DFT results

PBEsol+D3(BJ) predicts that a sheet of SnZnTe2 (remark: doubtful: it includes the strain energy of another functional's geometry) has an E_f of 0.01 eV atom⁻¹.
PBEsol gives PdRuCo8 (P2/m) (periodic 1/1 multilayer) a V/N of 11.2 A^3/atom.
LDA gives a freestanding sheet of WS2 (tungsten disulfide) (bilayer, 0° twist, S at the hollow site) a calculated E_g (direct) of 1.903 eV.
rev-vdW-DF2 predicts that SnGeSeS (Pm) (periodic 4/4 multilayer) has a V/N of 24.2 A^3/atom.
PBE predicts that HfTiO4 (hafnium titanate) (I-4m2) (periodic 1/1 multilayer) has a V/N of 12.9 A^3/atom.
rVV10 predicts that a freestanding sheet of Bi2Te2S (remark: doubtful: it includes the strain energy of another functional's geometry) has an E_f of -0.24 eV atom⁻¹.
rSCAN gives GeSi2 (I41/amd) a bulk modulus B of 89 GPa.
PBEsol predicts that Mn6AgZnN2 (P4/mmm) has a DOS near E_F (about ±0.4 eV) of 0.890 states/eV per atom, a spin polarization near E_F of -11.47 % and a largest local magnetic moment (spin contribution) of 3.193 Bohr magnetons.
PBE+D3(BJ) predicts that TiCl4 (P2/c) has a Ti–neighbour distance averaged over the 6 closest atoms of 2.373 Å.
GFN1-xTB (tight binding) gives GaAlP2 (Pmc21) a V/N of 21.9 A^3/atom.
PBE+D3(BJ) gives a sheet of VS2 (two layers, turned 180°, S over V) a work function φ of 5.96 eV.
r2SCAN+D3(BJ) gives WSeS (tungsten sulfoselenide) (P-3m1) (periodic 2/2 multilayer) a static dielectric constant κ of 11.4.
PBE+D3(BJ) predicts that a sheet of WSeTe (two layers, parallel, Te over W) (remark: doubtful) has an IP of 5.24 eV.
AM05 gives Rb2Au6P2IBr (P3m1) (periodic 2/2 multilayer) an E_f of -0.21 eV atom⁻¹.
PBEsol predicts that BaLaAl4 (P6/mmm) has an E_f of -0.31 eV atom⁻¹.
rev-vdW-DF2 predicts that a freestanding sheet of SnBiSbTe4 (180°-twisted bilayer with Te directly above non-interfacial Te) has a cell parameter a of 4.378 Å, a mean nearest-neighbor separation of 3.094 Å, a thickness between the outermost atoms of 25.40 Å and a centre-to-centre interlayer spacing of 14.17 Å.
PBE gives Cs2HgPbF6 (P4/mmm) (periodic 1/1 multilayer) a bulk modulus B of 43 GPa.
PBE+D3(BJ) gives a freestanding sheet of BiAsSe2Te (remark: doubtful) an IP of 5.69 eV.
LDA gives HfTiN2 (C2/m) a DOS near E_F (about ±0.4 eV) of 0.375 states/eV per atom.
rVV10 predicts that a freestanding sheet of PbGeSe2Te (2L, θ = 180°, Se atop Se) has a DOS near E_F (about ±0.2 eV) of 0.666 states/eV per atom and an interlayer binding energy E_b of the two sheets of 0.601 J m-2.
PBE gives Mn2CuCoSnGe (P3m1) (2 + 2 superlattice) an E_f of 0.02 eV atom⁻¹.
rev-vdW-DF2 predicts that PdBr2 (R-3m) has a calculated VBM–CBM gap of 0.00 eV.
SCAN predicts that a freestanding sheet of NbSeTe (double layer, 180° relative rotation, Se facing a hollow of the other layer) has a calculated VBM–CBM gap of 0.00 eV.
PBEsol gives calcite-type cadmium carbonate a cell parameter a of 4.952 Å, a unit cell dimension c of 16.22 Å, a density ρ of 4.988 g/cm³, a mean nearest-neighbor separation of 1.493 Å and a Cd–neighbour distance averaged over the 6 closest atoms of 2.296 Å. Measurements on it find a = 4.919, c = 16.289 Å (calcite structure, powder, 300 K, energy-dispersive XRD) and a density of 5.03 g/cm³ (otavite).
PBEsol predicts that InGaAl2P4 (Pm) (periodic 1/1 multilayer) has a density ρ of 3.498 g/cm³, a mean nearest-neighbor separation of 2.379 Å, a cell parameter a of 6.456 Å, a lattice parameter b of 3.922 Å, a unit cell dimension c of 6.795 Å and a cell angle beta (conventional cell) of 90.10 degrees.
PBE gives GeSi3 (P3m1) a V/N of 21.2 A^3/atom.
PBEsol gives RbNaLi2Se4 (P-6m2) (periodic 1/1 multilayer) an E_f of -0.72 eV atom⁻¹.
r2SCAN+D3(BJ) predicts that chalcopyrite AGSe has a V/N of 24.4 A^3/atom. Measurements on it find a volume of 24.26 Å³/atom (diffraction).
GW (G0W0 from PBE) predicts that InAlGaN3 (Pmm2) (periodic 1/1 multilayer) has a calculated VBM–CBM gap of 1.85 eV.
HSE06 gives a freestanding sheet of InS (indium monosulfide) (bilayer, 180° twist, S on top of In) a calculated E_g (direct) of 2.287 eV.
GLLB-SC predicts that MoWS3Se (P3m1) (1 + 1 superlattice) has a harmonic average of the effective mass of holes over crystal directions of 0.754 m_0.
PBE predicts that BaSrF4 (P4/mmm) (1 + 1 superlattice) has a calculated VBM–CBM gap of 6.44 eV.